First-principles data

Formula; Space group; Case; experiment; Functional; Remark; Result
SrCuSb (strontium copper antimonide); No. 194; -; a = 4.52, c = 8.81 Å (single crystal, single-crystal X-ray photographs); PBEsol; -; "lattice constant a 4.473 Å; lattice constant c 8.751 Å; density 5.978 g/cm³; mean distance to the nearest neighbour 2.850 Å; shortest distance between two atoms 2.583 Å"
CoPtCu5 intermetallic; No. 8; (010) slab, thickness t = 6.5 Å; -; PET-OMat-S (machine-learned potential); -; surface energy 1.74 J/m²
chalcopyrite AgAlS2; I-42d; (110) surface, 4.0 Å film; -; PBEsol; -; ionization energy 6.33 eV
Ga3Al4As4Sb3; No. 8; Sn at the Al position (Sn(Al)) (site 3 of 4), 1 in every 12 substituted; -; PBEsol; doubtful; "net spin moment of the cell 0.249 μB; largest spin moment on one atom 0.039 μB"
HfO2; P42/nmc; (100) surface, 7.2 Å film; -; PBE; -; ionization energy 5.91 eV
rutile germanium dioxide; -; (100) slab, thickness t = 4.4 Å; bulk GeO2 (rutile, P42/mnm): band gap = 4.68 eV; PBE0@PBE; -; calculated band gap 5.20 eV
HgZnSSe; No. 160; (11-20) slab, thickness t = 4.1 Å; -; HSE06@PBE; -; calculated band gap 2.66 eV
CuPt-ordered Ga2AsSb; No. 160; neutral interstitial As (As(i)), 28-atom supercell, referenced to the pure elements; -; PBE+D3; doubtful: it includes the strain energy of another functional's geometry; formation energy 2.72 eV
Ta2Br5Cl3; No. 8; -; -; r2SCAN+SOC; -; electron effective mass 1.94 electron masses
ScInN2; C2/m; -; -; PBEsol; -; "shear modulus (Hill average) 115.0 GPa; Young's modulus (Hill average) 288.3 GPa"
antimony telluride (Sb2Te3); No. 62; two-dimensional (2D) nanosheet, 1-layer; -; PBE+D3; -; ionization energy 4.95 eV
MgAg3 intermetallic; No. 65; Zn at the Mg position (Zn(Mg)), 1 in every 8 substituted; -; PBE; -; "lattice constant a 5.840 Å; lattice constant b 8.159 Å; lattice constant c 3.021 Å; mean distance from the doped site to its 12 nearest neighbours 2.916 Å; change in volume per atom -0.769 %"
Sb2STe2; No. 156; P at the S position (P(S)) (site 2 of 3), 1 in every 9 substituted; -; PBE+D3(BJ); -; "lattice constant a 4.130 Å; lattice constant c 28.69 Å; mean distance from the doped site to its 3 nearest neighbours 2.685 Å; change in volume per atom -1.018 %"
Ga8Se5S3; No. 156; neutral Cu in an interstitial position (Cu(i)), 48-atom supercell, referenced to the pure elements; -; r2SCAN+D3(BJ); -; formation energy 2.24 eV
barium iodide (BaI2); No. 189; Se at the I position (Se(I)) (4-fold site), dopant: Se, 5.56%; -; PBE; -; "lattice constant a 9.251 Å; lattice constant c 5.303 Å; mean distance from the doped site to its 4 nearest neighbours 3.264 Å; change in volume per atom -0.453 %"
NaLiO (sodium lithium oxide); No. 62; -; -; PBE; -; calculated band gap 3.30 eV
Ru; Fm-3m; Zn substituting for Ru, 1 in 27; -; PBEsol; -; density of states within about 0.4 eV of the Fermi level 1.046 states/eV per atom
Sn3SeTe2; No. 164; (10-10) slab, thickness t = 11.4 Å; -; PBEsol; -; "mean distance to the nearest neighbour 2.927 Å; distance between the film's outermost nuclei 10.19 Å; shortest distance between two atoms 2.801 Å"
SrIrO3 (strontium iridium oxide); No. 63; neutral Sr vacancy (V(Sr)), supercell of 30 atoms; -; r2SCAN+rVV10; doubtful; density of states within about 0.4 eV of the Fermi level 0.534 states/eV per atom
iron (Fe); -; thin (110)-oriented layer, thickness ~11 Å, Ir replacing the outermost Fe atoms; -; PBEsol; doubtful; "density of states within about 0.2 eV of the Fermi level 1.520 states/eV per atom; spin polarisation near the Fermi level 2.16 %; largest spin moment on one atom 0.971 μB"
TaNbC2 (tantalum niobium carbide); No. 166; (010) slab, thickness t = 9.4 Å; -; r2SCAN; -; calculated band gap 0.00 eV
TiW intermetallic; No. 11; (001) slab, thickness t = 10.3 Å; -; PBEsol; -; work function 3.49 eV
KH2OCl3; No. 7; -; -; MACE-MPA-0 (machine-learned potential); -; formation energy -1.16 eV per atom
2H-tin disulfide; -; neutral Li in an interstitial position (Li(i)), supercell of 27 atoms; undoped SnS2 (hexagonal, P-3m1): band gap = 2.22 eV (300 K); r2SCAN+D3(BJ); -; "calculated widest gap near the Fermi level 1.811 eV; calculated gap between filled and empty levels 0.000 eV"